DFT results

Task: estimate the r²SCAN result for thallium ruthenium oxide (Tl₂RuO₄) (Pnma).
Answer: net spin moment 0.00 Bohr magnetons per atom

Q: What does r²SCAN give for lithium boride (Li₅B₄) (P3̄m1)?
A: The modulus of rigidity is 27 GPa and the modulus of elasticity is 63 GPa.

Q: What does r²SCAN give for Hf₂SiAsTe₂ (P4̄m2)?
A: The ρ is 8.30 g/cm³, the E_compound − E_competing phases is 52 meV/atom, the cohesion energy is 4.96 eV per atom and the total density of states (TDOS) at E_F is 0.21 per eV per atom.

Q: What does r²SCAN give for La₂Pd₁₁Ga₃Th₄O₁₀ (P4mm)?
A: The ρ is 9.70 g/cm³, the E_compound − E_competing phases is 84 meV/atom, the cohesion energy is 6.07 eV per atom and the total density of states (TDOS) at E_F is 0.21 per eV per atom.

Task: estimate the GGA-PBEsol result for the (131) surface plane of tantalum tungsten boride (TaW₂B) (Cmcm).
Answer: electron work function 4.55 eV

Q: What does r²SCAN give for Pt₃AuInBi₂Te (P3m1)?
A: The incompressibility is 109 GPa.

Q: What does r²SCAN+rVV10 give for indium(III) selenide (P3̄m1)?
A: The ρ is 5.99 g/cm³, the E_compound − E_competing phases is 20 meV/atom and the cohesion energy is 3.33 eV per atom.
Experimentally, In2Se3 (phase not stated) has a density of 5.67 g/cm³ (300 K) and a cohesive energy of 3.05 eV per atom (heats of formation).

Task: estimate the r²SCAN result for Sm2Zn(SO4)2(TeO3)2 (P-1) (remark: 4f moments left out).
Answer: net spin moment 0.00 Bohr magnetons per atom

Task: estimate the r²SCAN result for manganese iron silicide (MnFeSi₄) (Cmce).
Answer: ρ 4.92 g/cm³, E_compound − E_competing phases 3 meV/atom and cohesion energy 4.69 eV per atom

Q: What does PBEsol, with the gap widened to HSE06's give for tungsten diselenide (P6̄m2) (carriers: electrons)?
A: The optical dielectric constant ε_∞ with the gap opened to match HSE06 is 11.1 and the static permittivity ε_s (HSE06-corrected band gap) is 11.3.

Task: estimate the HSE result for ZnAlSiN3 (P21).
Answer: average volume per atom 10.3 Å3/atom

Q: What does r²SCAN give for the (010) surface plane of tin tungsten oxide (Sn₃WO₆) (P1̄)?
A: The specific surface energy is 0.12 J m⁻².

Q: What does Boltzmann transport at a constant relaxation time (r²SCAN's bands fitted to HSE06's, with spin-orbit coupling) give for PtSeS (P3m1) (temperature: 600, bands: hse06, doping: 20)?
A: The Seebeck coefficient at 600 K and a hole concentration of 10²⁰ cm⁻³ in the constant relaxation time approximation is 194 μV/K, the inertial (conductivity) effective mass at 600 K with 10²⁰ holes/cm³ is 0.64 m₀, the Fermi surface complexity factor at 600 K for a hole concentration of 10²⁰ cm⁻³ is 1.9, the p-type PF_max (600 K, τ = 10 fs) is 22.7 μW/(cm K²), the p-type PF_max (best axis, 600 K, τ = 10 fs) is 25.5 μW/(cm K²) and the thermoelectric power factor (PF) anisotropy ratio, best/worst axis, with hole doping optimised for the best axis (T = 600 K) is 1.4.

Q: What does r²SCAN give for Ba8AgP5 (P2221)?
A: The incompressibility is 32 GPa.

Q: What does r²SCAN give for ZnGeN2 (Pmc21)?
A: The average volume per atom is 11.4 Å3/atom.
As measured, ZnGeN2 (Pna21) has a volume of 11.40 Å³/atom (diffraction).

Q: What does Meep, on r²SCAN with the gap of HSE06 give for HfGeS₃ (Pnma)?
A: The extinction ratio of the wire-grid polariser at a wavelength of 193 nm is 30.9 dB and the transmission of the wire grid at 193 nm is 26 %.